{"compound": "Ag1 F12 Sb2", "space_group": "P-1", "experimental value": "volume 14.65 Å³/atom (diffraction)", "method": "r2SCAN+D3(BJ)", "volume [Å³ per atom]": 14.1}
{"compound": "Zr2Ta2AgAu", "space_group": "P4mm", "method": "r2SCAN", "density of states within about 0.4 eV of the Fermi level [states/eV per atom]": 0.807, "highest zone-centre vibration of the computed cell [cm⁻¹]": 196.1, "energy of mixing from ZrTaAg and ZrTaAu in the P4/nmm structure [meV/atom]": -3.677}
{"compound": "As1 Lu1 O1 Zn1", "space_group": "R-3m", "method": "PBEsol", "theoretical band gap [eV]": 0.30}
{"compound": "In2 Pb1 Sn1", "space_group": "F222", "method": "HISS", "density of states within about 0.4 eV of the Fermi level [states/eV per atom]": 0.428, "energy of mixing from InSn and InPb in the I41/amd structure [meV/atom]": 4.854}
{"compound": "Br1 P1 Zn2", "space_group": "I-42d", "system": "under uniaxial strain of -1.5% in the [001] direction", "method": "r2SCAN+D3(BJ)-ATM", "static dielectric constant": 12.1}
{"compound": "Pd1 Ti3", "space_group": "Cmcm", "method": "r2SCAN+SOC", "volume [Å³ per atom]": 16.3}
{"compound": "Sc2SeO", "space_group": "R-3m", "method": "WC", "theoretical band gap [eV]": 0.00}
{"compound": "In1 Pd3", "space_group": "Pm-3m", "system": "under uniaxial strain of +0.8% in the [110] direction", "method": "HSE06", "remark": "without LO-TO splitting", "highest zone-center phonon frequency [cm⁻¹]": 194}
{"compound": "RbRhTe2", "space_group": "R3m", "method": "MS1", "mean electron effective mass [electron masses]": 0.26}
{"compound": "Sb1 Y1 Zr1", "space_group": "I4/mmm", "method": "r2SCAN", "density of states within about 0.4 eV of the Fermi level [states/eV per atom]": 0.893}
{"compound": "Ag2 Sb1 Te1", "space_group": "P-6m2", "method": "WC", "volume [Å³ per atom]": 23.7}
{"compound": "Mg2SnGe2O8", "space_group": "C2/m", "method": "PBEsol", "static dielectric constant": 10.8}
{"compound": "Ru3 W5", "space_group": "Pm", "method": "HSE06", "remark": "doubtful: it includes the strain energy of another functional's geometry", "formation energy [eV per atom]": 0.16}
{"compound": "Ag1 Pd1", "space_group": "P-6m2", "method": "PBEsol", "density of states within about 0.2 eV of the Fermi level [states/eV per atom]": 0.473, "mean Fermi velocity [10⁵ m/s]": 6.797, "Drude plasma energy (mean over directions) [eV]": 6.445, "Drude plasma energy (in the basal plane) [eV]": 6.693, "Drude plasma energy (along c) [eV]": 5.918, "resistivity times mean free path, ρλ (mean over directions) [10⁻¹⁶ Ω m²]": 8.740}
{"compound": "C1 Sc1 Zr3", "space_group": "Pm-3m", "method": "PBEsol", "bulk modulus [GPa]": 125}
{"compound": "Li3PS4", "space_group": "P-43m", "method": "LDA+SOC", "remark": "doubtful: it includes the strain energy of another functional's geometry", "formation energy [eV per atom]": -0.98}
{"compound": "Nb1 Pd2", "space_group": "Immm", "system": "-2% biaxial strain parallel to (100)", "method": "OFR2", "volume [Å³ per atom]": 15.1}
{"compound": "Ag2 Sc3 Zn1", "space_group": "P4/mmm", "system": "using the Sc3Cu2Zn cell parameters", "method": "MACE-MPA-0 (machine-learned potential)", "remark": "without LO-TO splitting", "highest zone-center phonon frequency [cm⁻¹]": 210}
{"compound": "Al2 O1 Sc6", "space_group": "Fm-3m", "method": "MACE-MPA-0 (machine-learned potential)", "bulk modulus [GPa]": 71}
{"compound": "TiTaCo2Si2", "space_group": "Amm2", "system": "-3.6% biaxial strain in the (010) plane, other dimensions held", "method": "MS1", "density of states within about 0.2 eV of the Fermi level [states/eV per atom]": 0.642, "energy relative to the unstrained cell [meV/atom]": 47.65, "mean in-plane stress, positive in tension [GPa]": -17.41}
{"compound": "HfSi", "space_group": "Pnma", "system": "on the lattice of TiSi", "method": "r2SCAN", "density of states within about 0.2 eV of the Fermi level [states/eV per atom]": 0.179}
{"compound": "ScGa5N6", "space_group": "P-4m2", "method": "PBEsol", "bulk modulus [GPa]": 180}
{"compound": "Ge1 P4 Sn1 Zn2", "space_group": "I-4", "method": "optB88-vdW", "remark": "doubtful: it includes the strain energy of another functional's geometry", "formation energy [eV per atom]": -0.16}
{"compound": "LiCrSe2", "space_group": "R3m", "method": "r2SCAN", "density [g/cm³]": 4.473, "mean distance to the nearest neighbour [Å]": 2.529, "lattice constant a [Å]": 3.709, "lattice constant c [Å]": 20.28, "mean distance from the Li site to its 5 nearest neighbours [Å]": 2.642}
{"compound": "ordered Ba0.5Ca0.5F", "space_group": "R-3m", "system": "uniaxial [11-20] strain of +1.6%, laterally clamped", "method": "r2SCAN", "remark": "without LO-TO splitting", "highest zone-center phonon frequency [cm⁻¹]": 308}
{"compound": "Ge1 Hf1 Zr1", "space_group": "P4/nmm", "method": "PBEsol", "elastic constant C33 [GPa]": 288.8, "elastic constant C44 [GPa]": 71.24, "Drude plasma energy (mean over directions) [eV]": 3.985, "Drude plasma energy (in the basal plane) [eV]": 4.104, "Drude plasma energy (along c) [eV]": 3.736, "resistivity times mean free path, ρλ (mean over directions) [10⁻¹⁶ Ω m²]": 15.45}
{"compound": "In1 N6 Sc2 Y3", "space_group": "P3m1", "method": "PET-OMat-S (machine-learned potential)", "shear modulus (Hill average) [GPa]": 106.4, "Young's modulus (Hill average) [GPa]": 262.1, "elastic constant C11 [GPa]": 320.1, "elastic constant C12 [GPa]": 94.08, "elastic constant C13 [GPa]": 77.74, "elastic constant C33 [GPa]": 327.1}
{"compound": "ReO3-type WO3", "system": "[001], [110] shear strain component = +2.25%", "method": "LDA", "remark": "without LO-TO splitting", "highest zone-center phonon frequency [cm⁻¹]": 618}
{"compound": "Cu2 Mg1 Pt1", "space_group": "P4/mmm", "method": "SCAN", "volume [Å³ per atom]": 13.2}
{"compound": "ScIn2AlN4", "space_group": "Pmm2", "method": "HSE06", "formation energy [eV per atom]": -0.59}
{"compound": "Nb3 S5 Te3 Zr1", "space_group": "P3m1", "method": "PBEsol+DMFT", "largest lasting moment of a d shell in the paramagnet [μB]": 0.269, "largest instantaneous moment of a d shell [μB]": 1.741, "mass enhancement of the quasiparticles": 1.138}
{"compound": "Cd1 Hg1 Mg2 Te4", "space_group": "P3m1", "method": "PBEsol", "volume [Å³ per atom]": 33.9}